Computed values

With PET-OMat-S (machine-learned potential), we obtain for orthorhombic Sr2HgP2 in Ibam a volume of 27.9 Å³ per atom.
With r2SCAN meta-GGA, we obtain for tetragonal Ge5S3Te2 in I4/mmm a volume of 22.8 Å³ per atom.
In the lab, unstrained HgI2 (P42/nmc) shows a volume of 39.46 Å³/atom (diffraction). With vdW-DF-cx, we obtain for red mercury(II) iodide (-1.2% biaxial strain in the (001) plane) (remark: doubtful: it relaxed to a cell whose proportions differ from the given one's by over 8%) a volume of 37.1 Å³ per atom.
Calculations on rhombohedral ZnSnN2 (zinc tin nitride) in R-3m with DFT (PBEsol) yield a volume of 11.1 Å³ per atom.